Calculated properties

* L12 ZrIr<sub>3</sub>: DFT-LDA density of states within about 0.2 eV of the Fermi level 0.720 states/eV per atom, mean Fermi velocity 4.993 10⁵ m/s
* HfGe<sub>2</sub>Si<sub>3</sub>N<sub>8</sub> in C2, (001) in-plane biaxial strain of -3%, no out-of-plane cell relaxation: MACE-MPA-0 (machine-learned potential) energy relative to the unstrained cell 26.56 meV/atom, mean in-plane stress, positive in tension -13.66 GPa
* LiBiHfTiO6 in F-43m, at 9 GPa: PET-OMat-S (machine-learned potential) volume 12.1 Å³/atom
* TiMoGe<sub>2</sub>Si<sub>2</sub> in C2: GGA-PBE density 6.448 g/cm³, mean distance to the nearest neighbour 2.564 Å, lattice constant a 4.810 Å, lattice constant b 8.506 Å, lattice constant c 4.957 Å, β of the conventional cell 118.7 °
* Na<sub>2</sub>Ba<sub>6</sub>BiSbO<sub>12</sub> in R-3: SevenNet-l3i5 (machine-learned potential) (remark: without LO-TO splitting) highest zone-center phonon frequency 557 cm-1
* InSe (indium(II) selenide), 2D sheet, +0.5% in-plane biaxial strain: AM05 ionization energy 5.84 eV
* SrAl<sub>2</sub>HfO<sub>6</sub> in R32: TPSS (remark: doubtful) hole mass (harmonic mean over directions) 1.918 m_e
* rutile hafnium dioxide in P4<sub>2</sub>/mnm: LAK theoretical smallest direct gap 4.782 eV; vs experimental value: HfO2 (phase not stated): smallest direct gap = 5.9 eV
* HfSn<sub>2</sub>S<sub>5</sub>Se, 2D sheet, -1.5% in-plane biaxial strain: HSE06@PBE theoretical smallest direct gap 2.107 eV
* tetragonal rutile vanadium(IV) oxide, +2% isotropic strain within the (001) plane: GGA-PBEsol volume 9.9 Å³/atom; vs experimental value: unstrained VO2 (P42/mnm): volume = 9.77 Å³/atom (diffraction)
* CdZn<sub>3</sub>S<sub>2</sub>Te<sub>2</sub> in Cmm2, +1% uniaxial deformation along [001]: PET-OMAD-S (machine-learned potential) energy relative to the unstrained cell 0.317 meV/atom, uniaxial stress, positive in tension 0.414 GPa
* Co<sub>4</sub>Hf<sub>4</sub>Ge<sub>7</sub> in I4/mmm, +0.5% isotropic strain within the (001) plane: GGA-PBE (remark: doubtful: the average over energy may be far from the value at the Fermi level itself, and can even change the other way) density of states within about 0.4 eV of the Fermi level 0.562 states/eV per atom
* Ru<sub>3</sub>Cu<sub>4</sub>Al<sub>3</sub> in Pm, at a pressure of 10 GPa: revTPSS density of states within about 0.2 eV of the Fermi level 0.522 states/eV per atom
* Zn<sub>3</sub>S<sub>2</sub>Te in P3m1: optB88-vdW formation energy -0.78 eV/atom
* perovskite rubidium trifluoromanganate, +3% uniaxial deformation along [110]: DFT-LDA density 4.633 g/cm³, mean distance to the nearest neighbour 2.226 Å, shortest distance from Rb to its first shell of neighbours 2.879 Å, longest distance from Rb to its first shell of neighbours 3.001 Å, mean transverse strain -0.936 %; vs experimental value: unstrained RbMnF3 (Pm-3m): density = 4.298 g/cm³ (single crystal, 298 K, X-ray lattice constant)
* ilmenite AgSbO3 in R-3: GGA-PBE volume 14.5 Å³/atom; vs experimental value: AgSbO3 (Fd-3m): volume = 13.44 Å³/atom (298 K, diffraction)
* ordered Cd<sub>0.5</sub>Zn<sub>0.5</sub>Te in P3m1, +0.75% isotropic strain within the (0001) plane: bond-order (force field) lowest optical phonon at the zone centre (negative if imaginary) 62.44 cm⁻¹
* ordered Hf<sub>0.2</sub>Ti<sub>0.8</sub>N in I4/m, -3% isotropic strain within the (100) plane: GGA-PBEsol density of states within about 0.2 eV of the Fermi level 0.410 states/eV per atom, energy relative to the unstrained cell 40.05 meV/atom, mean in-plane stress, positive in tension -22.41 GPa
* Heusler MnRh2Sn in Fm-3m: revPBE+SOC net magnetic moment 1.18 μB/atom; vs experimental value: saturation moment per atom = 0.775 μB (L21, spontaneous magnetisation at 4.2 or 5 K)
* Pb<sub>3</sub>Si<sub>5</sub>Ge<sub>8</sub> in Pmm2: PW91 density of states within about 0.4 eV of the Fermi level 0.143 states/eV per atom
* AuNi<sub>3</sub>Ag<sub>2</sub>Sn<sub>2</sub> in Pmm2: GGA-PBEsol (remark: doubtful: it includes the strain energy of another functional's geometry) formation energy -0.04 eV/atom
* ordered Cd<sub>0.75</sub>Zn<sub>0.25</sub>Se in Cm: revPBE+D3(BJ) theoretical band gap 0.71 eV
* CuHg3 in Fm-3m: DFT-LDA volume 18.4 Å³/atom
* CuSbTe<sub>2</sub> (copper antimony ditelluride) in R-3m: PBEsol+SOC volume 24.6 Å³/atom
* CdZnSSe in P3m1, under +2.25% shear between [0001] and [11-20]: PBE+D3(BJ) energy relative to the unstrained cell 0.625 meV/atom, shear stress 0.345 GPa
* Ti2Ni2AlP in R3m: GW (G0W0 from PBE) theoretical band gap 0.81 eV
* HfTiB2 in P21/m, +0.5% biaxial strain in the (001) plane: AM05 density of states within about 0.2 eV of the Fermi level 0.513 states/eV per atom
* Hf<sub>2</sub>Nb in P-3m1: GGA-PBE density 11.70 g/cm³, mean distance to the nearest neighbour 2.943 Å, lattice constant a 3.215 Å, lattice constant c 14.27 Å, mean distance from the Hf site to its 12 nearest neighbours 3.157 Å
* B<sub>4</sub>PN<sub>3</sub> in P-43m: GGA-PBE hole mass (harmonic mean over directions) 0.424 m_e, shear modulus (Hill average) 261.2 GPa, Young's modulus (Hill average) 596.6 GPa, elastic constant C11 566.2 GPa, elastic constant C12 133.4 GPa
* rock salt zinc telluride: r²SCAN density of states within about 0.2 eV of the Fermi level 0.432 states/eV per atom, mean Fermi velocity 6.210 10⁵ m/s
* CaZrPb<sub>2</sub>Si<sub>2</sub> in Imm2: GGA-PBEsol density of states within about 0.2 eV of the Fermi level 0.591 states/eV per atom
* LiNdNi<sub>6</sub>O<sub>8</sub> in Pmm2: PBE+U formation energy -1.35 eV/atom